DFT results

Q: What does PET-OMat-S (machine-learned potential) give for CsRbPtCl6 (F-43m) (at 4.5 GPa)?
A: The volume is 25.0 Å³ per atom.

Task: estimate the LDA result for Sn2NF4Cl (Pmmm).
Answer: volume 19.6 Å³ per atom

Task: estimate the r2SCAN+rVV10 result for Mg3Zn2O5 (R-3m).
Answer: volume 9.4 Å³ per atom

Task: estimate the PBE result for STO (P4mm).
Answer: volume 12.3 Å³ per atom
Experiment gives SrTiO3 (Pm-3m) a volume of 11.91 Å³/atom (diffraction).

Task: estimate the PBE+D3(BJ) result for Ga8Se7S (P3m1) (biaxial ε_∥ = -0.5%, (0001) plane).
Answer: volume 23.9 Å³ per atom

Task: estimate the PBE result for Pt8GeSi7 (Cm).
Answer: volume 15.6 Å³ per atom

Q: What does PET-OMAD-S (machine-learned potential) give for Ta5WC6 (Cmmm) (-0.5% axial strain in the [001] direction)?
A: The volume is 10.8 Å³ per atom.

Task: estimate the r2SCAN result for SnGe2SiO8 (Imm2).
Answer: volume 9.6 Å³ per atom

Q: What does PBE give for AgTaO3 (R-3c)?
A: The volume is 12.5 Å³ per atom.
Measurements on AgTaO3 (R3c) find a volume of 12.10 Å³/atom (diffraction).

Q: What does r2SCAN give for Ti4Nb2C3N3 (Pm)?
A: The volume is 10.3 Å³ per atom.

Q: What does r2SCAN give for SnSi4Ge5 (Imm2) (-2% biaxial strain in the (001) plane)?
A: The volume is 22.0 Å³ per atom.

Q: What does SevenNet-0 (machine-learned potential) give for InBi (P63/mmc)?
A: The volume is 31.9 Å³ per atom.
When InBi (P4/nmm) is measured, the volume is 29.88 Å³/atom (diffraction).

Q: What does PBE give for Cd2PI (R-3m)?
A: The volume is 26.3 Å³ per atom.

Q: What does r2SCAN+rVV10 give for Ge2Y2O5 (P-3m1)?
A: The volume is 14.5 Å³ per atom.

Q: What does LDA give for Cd3F2Br2Cl2 (Fmmm) (+0.5% axial strain in the [001] direction)?
A: The volume is 26.8 Å³ per atom.

Q: What does PET-OMAD-S (machine-learned potential) give for YAu2Si2 (I4/mmm)?
A: The volume is 18.0 Å³ per atom.

Q: What does PBEsol give for spinel magnesium gallate (biaxial ε_∥ = -3%, (001) plane)?
A: The volume is 10.2 Å³ per atom.

Task: estimate the MACE-MPA-0 (machine-learned potential) result for YLuO3 (R-3c).
Answer: volume 14.1 Å³ per atom

Q: What does SevenNet-0 (machine-learned potential) give for alpha-quartz-type aluminium phosphate?
A: The volume is 13.8 Å³ per atom.
Experiment gives it a volume of 12.89 Å³/atom (diffraction).

Task: estimate the PBEsol result for VNi3Si4 (Pm).
Answer: volume 12.1 Å³ per atom

Q: What does r2SCAN give for CaLaAuSi3 (Amm2) (-0.75% biaxial strain in the (001) plane)?
A: The volume is 21.8 Å³ per atom.

Task: estimate the r2SCAN result for Au2In5 (I4/mmm) (at 8 GPa).
Answer: volume 20.7 Å³ per atom

Q: What does PBEsol give for TaPtAl2 (Pmc21) (-2% uniaxial strain along [001])?
A: The volume is 15.5 Å³ per atom.

Q: What does PET-OMAD-S (machine-learned potential) give for W3MoO12 (Pmm2)?
A: The volume is 13.9 Å³ per atom.